Simulation summary

According to PBE, orthorhombic dimagnesium silicide (Mg₂Si) [Cmc2₁, #36] has a theoretical VBM–CBM gap of 0.00 eV. Measurements on Mg2Si (cubic, Fm-3m) find a band gap of 0.77 eV.
According to PBE, hexagonal Co₇Pt [P6̄m2, #187] has a theoretical VBM–CBM gap of 0.00 eV.
According to HSE06, rhombohedral Au₃BiS₃ [R3c, #161] has a theoretical VBM–CBM gap of 1.85 eV.
At the r2SCAN+U level, orthorhombic Fe₂LiNbO₆ [Fdd2, #43] shows a theoretical VBM–CBM gap of 1.82 eV.
At the r²SCAN level, SrPd3O4 [Pm-3n] shows a theoretical VBM–CBM gap of 0.00 eV. Experimentally, SrPd3O4 (Pm-3n) has a band gap of 0.22 eV (cubic NaPt3O4-type, ceramic, transport measurements).
At the r2SCAN+rVV10 level, tetragonal CrCsF₃ [I4/mcm, #140] shows a theoretical VBM–CBM gap of 1.89 eV.
According to HSE06, SiAs2S5 [C2] has a theoretical VBM–CBM gap of 3.23 eV.
At the r2SCAN+rVV10 level, tetragonal AgBr₃Rb [I4/mmm, #139] shows a theoretical VBM–CBM gap of 0.00 eV.
According to HSE06, orthorhombic B₂Ga₂Na₂O₇ [Ama2, #40] has a theoretical VBM–CBM gap of 5.61 eV.
According to HSE06, orthorhombic LiLuRb₂Sb₂ [Ibam, #72] has a theoretical VBM–CBM gap of 1.72 eV.
According to HSE06, monoclinic Lu₄P₂S₃ [Cm, #8] has a theoretical VBM–CBM gap of 0.89 eV.
At the r2SCAN+D4 level, SiH2Cl2 [Cmcm] shows a theoretical VBM–CBM gap of 6.03 eV.
According to HSE06, tetragonal bismuth copper oxytelluride (BiCuOTe) [P4/nmm, #129] has a theoretical VBM–CBM gap of 0.49 eV. As measured, it has a band gap of 0.4 eV (optical measurement).
At the HSE06 level, hexagonal CuNa₂P [P6₃/mmc, #194] shows a theoretical VBM–CBM gap of 0.51 eV.
According to PBE, hexagonal lanthanum oxysulphide has a theoretical VBM–CBM gap of 3.06 eV.
At the HSE06 level, monoclinic sodium metaperiodate (NaIO₄) [P2₁/c, #14] shows a theoretical VBM–CBM gap of 2.99 eV.
At the r²SCAN level, trigonal Ga₄Na₂O₇ [P3̄, #147] shows a theoretical VBM–CBM gap of 3.34 eV.
At the r2SCAN+D4 level, S2O7I3Cl3 [P1] shows a theoretical VBM–CBM gap of 1.71 eV.
According to r²SCAN, hexagonal AsBeNa [P6₃/mmc, #194] has a theoretical VBM–CBM gap of 1.66 eV.
At the HSE06 level, Li3Zn2B2O5(BO3) [Amm2] shows a theoretical VBM–CBM gap of 5.50 eV.
At the r²SCAN level, Mn2Ni2SnAs [I-42d] shows a theoretical VBM–CBM gap of 0.00 eV.
According to PBEsol, Co8NbS8 [Fm-3m] has a theoretical VBM–CBM gap of 0.00 eV.
At the r²SCAN level, hexagonal Ge₃SrY₄ [P6̄c2, #188] shows a theoretical VBM–CBM gap of 0.00 eV.
At the HSE06 level, trigonal Cs₂O₃Po [P3̄, #147] shows a theoretical VBM–CBM gap of 4.49 eV.
According to HSE06, orthorhombic AsCsMn₄Se₃ [Amm2, #38] has a theoretical VBM–CBM gap of 2.48 eV.
At the r2SCANh level, cubic barium diiodide (BaI₂) [Fm3̄m, #225] shows a theoretical VBM–CBM gap of 4.57 eV.
According to HSE06, FeSe2 [Pa-3] has a theoretical VBM–CBM gap of 1.58 eV. When FeSe2 (Pnnm) is measured, the band gap is 0.9 eV.
At the r²SCAN level, hexagonal As₄Ba₃K₃V [P6₃mc, #186] shows a theoretical VBM–CBM gap of 0.28 eV.
At the HSE06 level, hexagonal lead bromide chloride (PbBrCl) [P6̄2m, #189] shows a theoretical VBM–CBM gap of 3.62 eV.
At the LAK level, orthorhombic ordered Cs₀.₅Na₂.₅P [Immm, #71] shows a theoretical VBM–CBM gap of 0.65 eV.
At the HSEsol level, tetragonal As₂Cd₂Ra [I4/mmm, #139] shows a theoretical VBM–CBM gap of 0.48 eV.
At the r²SCAN level, tetragonal lanthanum aluminum germanide (LaAlGe) [I4₁md, #109] shows a theoretical VBM–CBM gap of 0.00 eV. In the lab, it shows a band gap of 0 eV (body-centred tetragonal, LaPtSi type, metallic, no gap).